Calculated properties

Formula	Symmetry	Case	measured	Functional	Result
Ti3Si	I4/mmm	-	-	PBEsol	resistivity times mean free path, ρλ (in the basal plane) 11.25 10⁻¹⁶ Ω m²; resistivity times mean free path, ρλ (along c) 14.49 10⁻¹⁶ Ω m²
paramontroseite vanadium dioxide	-	-2.4% biaxial strain in the (010) plane	-	PBEsol	density of states within about 0.4 eV of the Fermi level 0.516 states/eV per atom; spin polarisation near the Fermi level 83.60 %; largest spin moment on one atom 0.830 μB; energy relative to the unstrained cell 6.515 meV/atom; mean in-plane stress, positive in tension -4.374 GPa
hexagonal Ni3Sn	-	-	volume 12.89 Å³/atom (diffraction)	HSEsol+SOC	volume 12 Å³/atom
Rb2AsCl5	I4mm	-	-	PET-MAD-S 1.6 (machine-learned potential)	volume 31 Å³/atom
Ni2AgSn	P6_3/mmc	on the lattice of Ni2InSn	-	r2SCAN	density of states within about 0.2 eV of the Fermi level 0.635 states/eV per atom
Na4SrAs2	R-3m	-	-	r2SCAN	density 3.079 g/cm³; mean distance to the nearest neighbour 2.982 Å; lattice constant a 4.946 Å; lattice constant c 25.16 Å; mean distance from the Na site to its first shell of neighbours 3.151 Å
Zr2AlSiGe	Imm2	-	-	optPBE-vdW	volume 18 Å³/atom
ordered InSn0.5Ge0.5Te2	P2/m	-	-	r2SCAN	volume 30 Å³/atom